Simulation summary

According to PBE+D3(BJ), gallium(II) sulfide (GaS) (R-3m) (+2.4% biaxial strain parallel to (0001)) has a mean electron effective mass of 0.16 m_e. According to MACE-MPA-0 (machine-learned potential), RhNiCuAl (P4mm) (remark: doubtful: it relaxed to a cell whose proportions differ from the given one's by over 8%) has an elastic constant C11 of 123.5 GPa, an elastic constant C12 of 175.3 GPa, an elastic constant C13 of 153.9 GPa, an elastic constant C33 of 243.9 GPa and an elastic constant C44 of 81.44 GPa. At the PET-OMat-S (machine-learned potential) level, CdZnW2O8 (P2) (+1.5% biaxial strain parallel to (010)) shows an energy relative to the unstrained cell of 3.481 meV/atom and a mean in-plane stress, positive in tension of 2.954 GPa. At the SevenNet-l3i5 (machine-learned potential) level, ordered Sn0.5Ge0.5 (F-43m) shows an energy relative to the P2 structure of -141.1 meV/atom. According to PBEsol, ordered GaP0.75As0.25 (Cm) (+3% [010] uniaxial strain, lateral dimensions fixed) has a mean electron effective mass of 0.07 m_e. At the r²SCAN level, zirconium orthosilicate (ZrSiO4) (P21/c) shows a density of 5.050 g/cm³, a mean distance to the nearest neighbour of 1.821 Å, a lattice constant a of 5.299 Å, a lattice constant b of 4.580 Å, a lattice constant c of 5.280 Å and a β of the conventional cell of 109.8 °. Experiment gives ZrSiO4 (phase not stated) a density of 4.6 g/cm³ (293 K). At the r²SCAN level, KBBF (KBe2BO3F2) shows a mean electron effective mass of 0.59 m_e. At the PET-OMAD-S (machine-learned potential) level, rock-salt mercuric telluride (Fm-3m) shows a volume of 27 Å³/atom. As measured, HgTe (F-43m) has a volume of 33.85 Å³/atom (diffraction). According to PET-OMAD-S (machine-learned potential), zinc silicon nitride (ZnSiN2) (P3m1) has a formation energy of -0.6 eV/atom. At the PBE level, CoMo (P-6m2) shows a volume of 13 Å³/atom. At the PBEsol level, Ba2LaAg5S6 (C2/m) (-2.4% biaxial strain parallel to (001)) shows a calculated band gap of 1.1 eV. At the MEAM (force field) level, Co7Cu (C2/m) (+1% uniaxial strain along [001]) shows a volume of 11 Å³/atom. At the MACE-MPA-0 (machine-learned potential) level, ordered TlCl0.5I0.5 (Amm2) (-4.5% uniaxial strain parallel to [100]) (remark: without LO-TO splitting) shows a highest zone-center phonon frequency of 117 cm-1. According to PW91, B2 nickel titanium has a density of states within about 0.2 eV of the Fermi level of 1.415 states/eV per atom. According to r²SCAN+D3(BJ), SrPbF4 (P4/nmm) has a mean electron effective mass of 0.63 m_e. At the revPBE level, Ti2VMn2Zn3 (Amm2) (+1% biaxial strain parallel to (001)) (remark: doubtful) shows a net magnetic moment of 0.5 μB/atom. According to HSE06@PBE, CsKAgInCl6 (P4/nmm) has a calculated band gap of 2.2 eV. According to r²SCAN, Ge3P4 (P63/m) has a volume of 24 Å³/atom. At the PBEsol level, R8 Si (R-3) (-0.5% biaxial strain in the (0001) plane) shows a volume of 18 Å³/atom. As measured, unstrained Si (Fd-3m) has a volume of 20.02 Å³/atom (298 K, diffraction). At the r²SCAN level, aluminum nitride (AlN) (+0.8% uniaxial strain parallel to [0001]) shows a hole mass (harmonic mean over directions) of 0.718 m_e, an energy relative to the unstrained cell of 0.664 meV/atom and a uniaxial stress, positive in tension of 2.830 GPa. According to PBEsol, aluminium tantalate (AlTaO4) (I41md) has an energy relative to the Pbcn structure of 39.28 meV/atom. According to PET-OMAD-S (machine-learned potential), TiTa2WAl8 (Imm2) has a lowest optical phonon at the zone centre (negative if imaginary) of 74.05 cm⁻¹. According to AM05, Cs2NaScF6 (Fm-3m) has a calculated band gap of 7.2 eV. According to PBE, YInGa2O6 (Cm) (+2.4% uniaxial strain parallel to [100]) has a lattice constant a of 12.69 Å, a lattice constant b of 3.356 Å, a lattice constant c of 6.110 Å, a density of 5.646 g/cm³, a mean distance to the nearest neighbour of 1.977 Å and a shortest distance from Ga to its first shell of neighbours of 1.861 Å. According to PW91, rock-salt AgBr (Fm-3m) (+1% biaxial strain in the (111) plane, other dimensions held) (remark: doubtful) has a hole mass (harmonic mean over directions) of 0.591 m_e. Measurements on unstrained AgBr (Fm-3m) find a hole mass of 1.71 m_e (single crystal, polaron mass; one of two values from band anisotropy, cyclotron resonance). According to PBE, In4PAsSb2 (Pm) has a mean distance from the In site to its 4 nearest neighbours of 2.754 Å. According to WC, Ba2HfPbO6 (P4/mmm) has a formation energy of -2.7 eV/atom. According to HSE06, rutile magnesium fluoride ((001)-plane biaxial strain: -3.6%, cell clamped out of plane) has a calculated band gap of 9.8 eV. Experimentally, unstrained MgF2 (P42/mnm) has a band gap of 12.0 eV. According to r²SCAN, Ag2In3 (P-3m1) has a density of states within about 0.2 eV of the Fermi level of 0.374 states/eV per atom. According to GFN1-xTB (tight binding), indium(III) nitride (InN) (-3% biaxial strain parallel to (10-10)) has an energy relative to the unstrained cell of 12.70 meV/atom and a mean in-plane stress, positive in tension of -3.958 GPa. According to revTPSS, TiVSi4 (Amm2) (+3% uniaxial strain along [001]) has a calculated band gap of 0.0 eV. At the PBE level, BaSnGe2O7 (Imma) (remark: doubtful: it includes the strain energy of another functional's geometry) shows a formation energy of -1.7 eV/atom.